First-principles data

Formula  Symmetry  Case  Theory  Result  experimental value
orthorhombic BaPb3Te4  #65  -  r2SCAN+rVV10  m_h* along the heaviest direction 0.59 m_e; splitting between the top two valence bands at the VBM 0.44 eV; minimum splitting between the top two valence bands near the VBM 0.04 eV; energy separation between the VBM and the opposite-spin valence band edge 0.00 eV  -
Ti4GeN2  Cmcm  -  r²SCAN  ρ_ph(300 K) along the most conductive axis 27.24 μΩ-cm  -
orthorhombic Ba2LaMn3O7  #47  -  r2SCAN, quasi-harmonic to first order  α_V/3 at room temperature (r2SCAN) 12.6 10⁻⁶/K; r²SCAN mean coefficient of linear thermal expansion (CLTE) between 300 and 1000 K 13.9 10⁻⁶/K; thermodynamic Gruneisen parameter γ_th at room temperature from the r2SCAN meta-GGA 1.79; thermal pressure coefficient αK_T at room temperature calculated with r²SCAN 4.48 MPa/K  -
triclinic Cu3Mo2O8(OH)2  #2  temperature: 300  Boltzmann equation in PET-OMat, on a structure that the potential relaxed and DFT didn't  mode-averaged relative phonon linewidth ⟨Γ/ω⟩ (MLFF + BTE, 300 K) 5.69 %; wave-like tunneling fraction of κ_L at room temperature from the Boltzmann transport equation with a machine learning potential 34.05 %; fractional four-phonon scattering rate Γ_4/Γ_tot of heat-carrying phonons at room temperature from the Boltzmann transport equation (BTE) using an ML interatomic potential 22.8 %; MLIP-BTE mean free path Λ_50 at 50% thermal conductivity accumulation at room temperature 4.9 nm  -
CaAl2P2  P63/mmc  -  HSE06  calculated band gap 0.8 eV  -
monoclinic K3Ag(SCN)4  #14  -  AMSET (on r2SCAN's bands)  μ_n (photodiode) 2.6 cm2/V·s; mobility μ_p of holes in the photodiode material 0.1 cm2/V·s  -
tetragonal CoBe2  #139  -  r²SCAN  net magnetic moment μ 0.0 μ_B/atom  -
hexagonal YSi2  #191  -  r²SCAN  atomic volume 19 Å3/atom  volume = 17.53 Å³/atom (diffraction)